formula & space group & theory & modulus of rigidity (G) [GPa] & Young's modulus (Y) [GPa] & Poisson's ratio & ρ [g/cm^3] & bulk modulus (K) [GPa] & Ranganathan–Ostoja-Starzewski anisotropy index & measured \\
\hline
Pd4Cu3Al & I4/mmm & r2SCAN & 53.8 & 146 & 0.36 & 10 & 176 & 3.9 & - \\
Ba3Mg4Ge4 & Immm & r2SCAN & 33.0 & 79.2 & 0.20 & 4.55 & 43.5 & 0.15 & - \\
tetragonal W$_4$VTa & P4/mmm & r2SCAN & 119 & 313 & 0.31 & 17 & 279 & 0.14 & - \\
Ni2RhP & Cmcm & r2SCAN & 75.7 & 205 & 0.35 & 9.06 & 234 & 0.36 & - \\
cubic Sn$_3$SrBa$_4$O$_{12}$ & Im$\bar{3}$m & r2SCAN & 55.6 & 144 & 0.29 & 6.30 & 116 & 0.64 & - \\
tetragonal AgSbTeSe & P4/mmm & r2SCAN+rVV10 & 23.5 & 63.1 & 0.34 & 7.13 & 66.3 & 1.9 & - \\
cubic perovskite potassium magnesium hydride & - & r2SCAN & 34.9 & 80.0 & 0.14 & 1.73 & 37.5 & 0.27 & - \\
orthorhombic VSb (vanadium monoantimonide) & Pnma & r2SCAN & 55.9 & 136 & 0.22 & 6.95 & 79.1 & 1.3 & - \\
La2MnAlO6 & P4/mmm & r2SCAN+U & 109 & 277 & 0.27 & 6.63 & 199 & 0.18 & - \\
tetragonal PdCaP & I4$_1$md & r2SCAN & 36.4 & 96.4 & 0.33 & 4.99 & 89.7 & 0.13 & - \\
orthorhombic Au$_2$Pd$_3$Y & Cmmm & r2SCAN & 50.3 & 135 & 0.34 & 12.8 & 143 & 0.40 & - \\
rhombohedral La$_8$As$_4$PS$_3$ & R$\bar{3}$m & r2SCAN+rVV10 & 45.7 & 115 & 0.25 & 5.78 & 78.0 & 1.1 & - \\
Ru2O5 & C2/c & r2SCAN & 97.2 & 245 & 0.26 & 6.33 & 169 & 1.0 & - \\
NiAs-type CuSn & P63/mmc & r2SCAN & 41.8 & 109 & 0.30 & 8.14 & 89.6 & 0.78 & - \\
tetragonal AgZrSc$_2$N & P4/mmm & r2SCAN & 76.7 & 192 & 0.25 & 5.80 & 128 & 0.11 & - \\
orthorhombic VSi$_2$ (vanadium disilicide) & Fddd & r2SCAN & 146 & 346 & 0.19 & 4.74 & 181 & 0.19 & VSi2 (P6222): shear modulus 147.9 GPa (single crystal, Hill average of measured single-crystal elastic constants), Young's modulus 331 GPa, Poisson's ratio 0.167, bulk modulus 167.2 GPa (single crystal, Hill average of measured single-crystal elastic constants); VSi2 (hexagonal, P6222): density 4.7 g/cm³ \\